DFT results

When HfSe2 (P-3m1) is measured, the smallest direct gap is 2.02 eV (1T, reflectivity). HSE06@PBE gives 1T-HfSe₂ a calculated minimum direct band gap of 2.276 eV.

MACE-MPA-0 (machine-learned potential) predicts that intermetallic Fe₂PtNi₂ (space group R3̄m, rhombohedral) has a compression modulus of 183 GPa.

When ZrO2 (phase not stated) is measured, the band gap is 5.8 eV (gate oxide). DFT (PBEsol) gives rutile-type ZrO2 (space group P42/mnm) (+3.6% biaxial strain in the (001) plane, other dimensions held) a calculated band-gap energy of 3.39 eV.

MACE-MPA-0 (machine-learned potential) predicts that Ag₃IBr₂ (space group P3̄m1, trigonal) has a compression modulus of 39 GPa.

DFT-LDA predicts that intermetallic Cd₂Bi (space group P6/mmm, hexagonal) (at the lattice parameters of In₂Bi) (remark: doubtful) has a DOS within ~0.2 eV of EF of 0.589 states/eV per atom.

PBEsol+D3(BJ) gives InAlN₂ (indium aluminum nitride) (space group I4̄2d, tetragonal) an average volume per atom of 12.5 Å3/atom.

GFN1-xTB (tight binding) predicts that Ga₆N₅As (space group R32, rhombohedral) (remark: without LO-TO splitting) has an ω_max(Γ) of 622 cm-1.

RPBE predicts that RbF (rubidium fluoride) (space group F4̄3m, cubic) has a relative energy E_rel (reference: Pm3̄m structure) of -76.98 meV per atom.